First-principles data

According to DFT (r2SCAN), cubic strontium disilicide (-4.5% biaxial strain parallel to (111), zero out-of-plane strain) has a mean distance to the closest neighbouring atom of 2.580 Å, a distance from strontium to the closest atom in its first coordination shell of 3.107 Å and a maximum distance from Sr to its first-shell neighbors of 3.370 Å.
At the vdW-DF level, orthorhombic HfZrTi2O8 (C222) (+2% (100) biaxial strain) shows a calculated E_gap of 2.13 eV.
According to DFT-PBEsol, Ta2TiC3 (P-3m1) (-1.5% uniaxial strain along [0001]) has a unit-cell edge length a of 3.127 Å, a unit cell dimension c of 7.482 Å, a density ρ of 11.69 g/cc, a mean distance to the closest neighbouring atom of 2.188 Å, a distance from carbon to the closest atom in its first coordination shell of 2.175 Å and a maximum distance from C to its first-shell neighbors of 2.215 Å.
According to DFT (r2SCAN), L11 PtCu (R-3m) (+0.5% (0001) biaxial strain) has a strain perpendicular to the (0001) plane of -0.428 %.
At the DFT-PBEsol level, ilmenite-type magnesium metastannate shows a density ρ of 5.590 g/cc, a mean distance to the closest neighbouring atom of 2.044 Å, a unit-cell edge length a of 5.279 Å, a unit cell dimension c of 14.11 Å and an average Sn-site bond length (6 nearest neighbors) of 2.088 Å. In experiments on it, a = 5.25, c = 14.09 Å (ilmenite, X-ray diffraction).
At the PET-OMat-S (machine-learned potential) level, cubic MnPdNiIn (F-43m) shows an average volume per atom of 15.3 Å³ per atom.
According to PET-MAD-S 1.6 (machine-learned potential), orthorhombic V3GeN (Cmcm) has an average volume per atom of 11.7 Å³ per atom.
At the WC level, rhombohedral gallium arsenide (R-3m) shows a calculated E_gap of 0.00 eV. As measured, GaAs (zincblende, F-43m) has a band gap of 1.42 eV (300 K, spectroscopic ellipsometry).
At the DFT-PBEsol level, monoclinic Sc2InBN4 (P2/m) (remark: doubtful) shows an orientationally averaged electronic relative permittivity εr,∞ of 8.197 and a directionally averaged long-wavelength refractive index of 2.863.
According to DFT-PBE, TlSbI4 (Cmmm) has a harmonic mean of the directional hole effective masses of 0.340 m_0.
At the r2SCAN+rVV10 level, a sheet of TlI (+3% biaxial strain in its plane) shows a mean distance to the closest neighbouring atom of 3.248 Å, a thickness excluding van der Waals radii of 3.393 Å, a distance from thallium to the closest atom in its first coordination shell of 3.248 Å and a maximum distance from Tl to its first-shell neighbors of 3.578 Å.
At the GW (G₀W₀@PBEsol) level, orthorhombic GeSi5 (Imm2) shows a calculated E_gap of 1.00 eV.